Simulation summary

| Formula | Space group | Case | experiment | Functional | Remark | Volume [Å³ per atom] |
|---|---|---|---|---|---|---|
| rhombohedral GeO2 | No. 155 | - | GeO2 (P42/mnm): volume = 9.23 Å³/atom (diffraction) | rigid-ion Morse (force field) | - | 20.3 |
| Hf2TiC3 | P-3m1 | +0.75% biaxial strain in the (0001) plane | - | PET-OMAD-S (machine-learned potential) | - | 11.6 |
| WC-type NbN | - | +0.75% (0001) biaxial strain | unstrained NbN (P-6m2): volume = 10.44 Å³/atom (diffraction) | PBEsol | - | 10.8 |
| orthorhombic CoHfF6 | No. 67 | - | - | PBE+U | - | 11.8 |
| TaSnPt2Te8 | P2/m | - | - | vdW-DF-C09 | - | 27.6 |
| gamma-HMnO2 | - | - | volume = 8.45 Å³/atom (diffraction) | CHGNet 0.3.0 (machine-learned potential) | - | 9.0 |
| tetragonal Cu2NCl | No. 77 | - | - | SevenNet-l3i5 (machine-learned potential) | - | 16.8 |
| Hg2SSe | Amm2 | - | - | LDA | doubtful: it relaxed to a cell whose proportions differ from the given one's by over 8% | 20.7 |
| WMoN2 | R3 | -1.2% biaxial strain in the (11-20) plane | - | PBEsol | - | 9.7 |
| rhombohedral NiPt | No. 166 | spins antiparallel between neighbouring (11-20) planes | - | PBEsol | - | 13.0 |
| CuZrWO6 | P42nm | -1% biaxial strain in the (110) plane | - | PBEsol | - | 11.4 |
| ScAlO3 perovskite | Pnma | -1.2% biaxial strain in the (001) plane | unstrained ScAlO3 (Pnma): volume = 9.30 Å³/atom (293 K, diffraction) | PET-MAD-S 1.6 (machine-learned potential) | - | 9.2 |
| tetragonal Ti2TaNbRu4 | No. 123 | +1% (001) biaxial strain | - | PET-OMat-S (machine-learned potential) | - | 15.5 |
| FeSi-type RuSi | - | uniaxial strain ∥ [001]: +0.75% | - | PBE | - | 13.3 |
| tetragonal Ba4PbSn5O15 | No. 123 | - | - | LDA | - | 13.6 |
| rhombohedral SnSi7C8 | No. 160 | - | - | PBE | - | 11.2 |